Compound & Space group & Case & Method & Volume per atom [Å^3/atom] & experiment \\
\hline
TiCo$_2$ZnGe$_2$ & P$\bar{3}$m1, trigonal & - & vdW-DF2 & 14.8 & - \\
YZr$_2$N$_3$ & P$\bar{3}$m1, trigonal & - & HISS & 12.5 & - \\
Mo$_2$Ag$_2$Cu & I4mm, tetragonal & - & HSE & 15.2 & - \\
MgBi$_2$O$_6$ & P$\bar{3}$1m, trigonal & - & vdW-DF-C09 & 13.2 & - \\
Hg3CdS2Se2 & Cmm2 & - & Stillinger-Weber (force field) & 26.5 & - \\
Sc8In & I4/mmm & - & GGA-PBEsol & 23.2 & - \\
Ba$_2$ReH$_7$ & Cm, monoclinic & - & GGA-PBEsol & 13.9 & - \\
Hf2Ti3ZrN6 & P-3m1 & - & r²SCAN & 10.7 & - \\
Ca4Nb2Se9 & P63/m & - & MACE-MPA-0 (machine-learned potential) & 28.6 & - \\
TiPdGe & P$\bar{6}$2m, hexagonal & - & MS2 & 15.3 & volume = 15.52 Å³/atom (293 K, diffraction) \\
MgAl3 & Pm-3m & - & PBEsol+SOC & 17.4 & - \\
Ag2Al2STeSe2 & C2 & +0.5% biaxial strain in the (001) plane & GGA-PBEsol & 24.5 & - \\
WCu$_5$ & R32, rhombohedral & - & r²SCAN & 12.4 & - \\
Ba$_2$CrSbO$_6$ & Fm$\bar{3}$m, cubic & - & GGA-PBEsol & 12.9 & - \\
InGa$_4$N$_2$As$_3$ & R3m, rhombohedral & - & r²SCAN & 18.9 & - \\
Li3PS4 & P-43m & - & HSE & 19.6 & - \\
ZrMnCoGe & F-43m & +3% biaxial strain in the (001) plane & rev-vdW-DF2 & 14.1 & - \\
Li$_2$CuRh$_3$S$_6$ & R$\bar{3}$, rhombohedral & - & PBEsol0 & 14.9 & - \\
Na$_2$CdS$_2$ & P3m1, trigonal & - & r²SCAN & 22.1 & - \\
2H-VSe$_2$ & P6$_3$/mmc, hexagonal & - & r2SCAN+rVV10 & 20.6 & - \\
LiNbRhGa & F-43m & - & PET-MAD-S 1.6+D3(BJ) (machine-learned potential) & 14.0 & - \\
K3Cd2Cl7 & I4/mmm & - & SevenNet-0 (machine-learned potential) & 30.2 & - \\
Al$_5$P$_2$As$_2$Sb & I$\bar{4}$m2, tetragonal & - & SOGGA & 22.9 & - \\
AgP2 & P21/c & +2% biaxial strain in the (100) plane & r²SCAN & 19.4 & unstrained AgP2 (P21/c): volume = 18.76 Å³/atom (diffraction) \\